* Ag16In7SbB8S32 in I-4: HSEsol calculated electronic band gap 1.51 eV
* cobalt vanadium telluride (Co₂VTe₂) in #62: r2SCAN+rVV10 exfoliation energy normalised by in-plane area 24.42 meV Å⁻²
* palladium tin silicide (Pd₅SnSi) in #123, (101) slab: r2SCAN surface formation energy 1.54 J/m²
* indium nitride (InN): r2SCAN elongation of the Wulff polyhedron 1.23, flatness of the equilibrium crystal habit 1, area fraction of the dominant facet family in the Wulff shape 37 %, weighted surface energy of the Wulff shape 1.61 J/m², ΔE_f (5 nm particle) 0.101 eV per atom, sphericity of the equilibrium crystal shape 0.93
* Ba8Sr7Bi8MgIn8O48 in P1, (1-21) surface: r2SCAN surface formation energy 1.15 J/m²
* hafnium zinc carbide (Hf₃Zn₃C) in #227: r2SCAN crystal density 11.36 g/cm^3, energy above the convex hull of competing phases -26 meV/atom, energy of cohesion 5.02 eV per atom, Fermi-level density of states 0.57 per eV per atom
* thulium gold antimonide (Tm₃Au₃Sb₄) in #220: r2SCAN (remark: 4f moments left out) magnetic moment 0.00 μB per atom
* calcium cobalt silicide (CaCo₂Si₃) in #139, (001) slab: r2SCAN (remark: on the first side of (001), with the saddle 0.18 eV below the gas) r2SCAN activation energy for NH₃ dissociation from the gas phase 0.00 eV
* lanthanum chromium nitride (La₃CrN₅) in #140: r2SCAN+rVV10 magnetic moment 0.00 μB per atom
* PrSbO₄ in #14: HSE06 (remark: without spin-orbit coupling) electron Fermi-surface complexity factor calculated with the HSE06 hybrid functional 1, HSE06 electron effective mass along the lightest direction 0.46 m₀, largest principal electron effective mass (HSE06) 0.73 m₀, HSE06 minimum direct CB1–CB2 splitting near the CBM 1.85 eV, assured n-type complexity factor calculated with the HSE06 hybrid functional 1, assured electron DOS mass m_de calculated with the HSE06 hybrid functional 0.54 m₀
* Nb₆OsPt intermetallic in #200, (210) slab: r2SCAN surface formation energy 2.77 J/m²
* magnesium cadmium selenide (Mg₂CdSe₃) in #9, Clᵢ: r2SCAN+rVV10, against HSE06's band edges donor depth below E_c 1.54 eV, acceptor ionization energy 1.35 eV, energy separation between the deepest defect level and the nearest band edge 1.35 eV
* LaCuTeS in #14: r2SCAN+rVV10 formation enthalpy -1.52 eV per atom
* Y6Ga2O in P21/c: r2SCAN maximum local magnetic moment 0.18 μ_B, magnetisation μ_0M 0.21 T, abs((N_↑ − N_↓)/(N_↑ + N_↓)) at E_F 92 %
* Ba3Au3Zn in Cmcm: r2SCAN+rVV10 weighted surface energy of the Wulff shape 0.64 J/m², area fraction of the dominant facet family in the Wulff shape 17 %, flatness of the equilibrium crystal habit 1.04, elongation of the Wulff polyhedron 1.09, sphericity of the equilibrium crystal shape 0.96, ΔE_f (5 nm particle) -0.477 eV per atom
* half-Heusler ScRhTe: r2SCAN+rVV10 magnetic moment 0.00 μB per atom
* AgC2O2 in P21/c: r2SCAN+rVV10 (on a learned potential's structures, which DFT didn't relax again where its forces were small, with any size correction from that potential's own relaxations) (remark: here with no correction for the supercell's size) copper interstitial migration energy along the most favorable pathway 0.222 eV
* TlPO3 in P-421c: HSE06 with spin-orbit coupling where it matters, over all directions CBM effective mass 0.88 m₀
* MoTeSe in #186: rev-vdW-DF2 mean atomic volume 22.8 A^3/atom
* MnTh₄O₄Se₅ in #139: r2SCAN crystal density 8.62 g/cm^3, energy above the convex hull of competing phases 46 meV/atom, energy of cohesion 6.49 eV per atom
* Ca3Al2O6 in I4/mmm, site: Ca1: r2SCAN+U ΔSCF, scaled to measurement predicted lowest Ce³⁺ 4f → 5d excitation energy 1.75 eV
* MgB₉N in #166: HSE06 formation enthalpy -0.41 eV per atom
* SrMg₉Au₂ intermetallic in #141: r2SCAN magnetic moment 0.00 μB per atom
* monoclinic FePO₄: HSE06 maximum local magnetic moment 3.93 μ_B, magnetisation μ_0M 0.00 T, energy advantage of parallel spin alignment over the best alternative arrangement -25 meV per magnetic atom [expt.: FePO4 (Pnma): ordered moment = 4.15 μB (for Fe, at 2 K, by neutron diffraction, on a powder)]
* Ni₄PdPt₃ intermetallic in #99, (001) slab: RPBE H adsorption energy (RPBE) -0.33 eV, S adsorption energy (RPBE) -1.614 eV, RPBE adsorption energy of H relative to that of S 1.28 eV
* TbMgGa₃ intermetallic in #63: r2SCAN crystal density 6.35 g/cm^3, energy above the convex hull of competing phases 5 meV/atom, Fermi-level density of states 0.37 per eV per atom
* Zr2MoO4(PO4)2 in Pbcn: HSE06 calculated electronic band gap 4.83 eV
* Ge2TeSe in Pm: the study of doping limits (r2SCAN+rVV10, against HSE06's band edges) n-type doping limit below the conduction band minimum 0.45 eV, p-type doping limit relative to the valence band maximum -0.75 eV
* lanthanum zirconium oxide (La₂ZrO₅) in #62: r2SCAN+rVV10 bulk modulus 148 GPa
* glaserite-type Rb₃NaRu₂O₈: r2SCAN bulk modulus 30 GPa
* CsHgSbSe₃ in #36, spin-paired calculation: HSEsol calculated electronic band gap 1.55 eV [expt.: CsHgSbSe3 (orthorhombic): band gap = 1.65 eV]
* Hg3BeTe4 in I-42m: HSE06 calculated smallest valence-to-conduction band separation at the same k-point 0.79 eV, bandgap calculated with spin–orbit coupling (SOC) 0.49 eV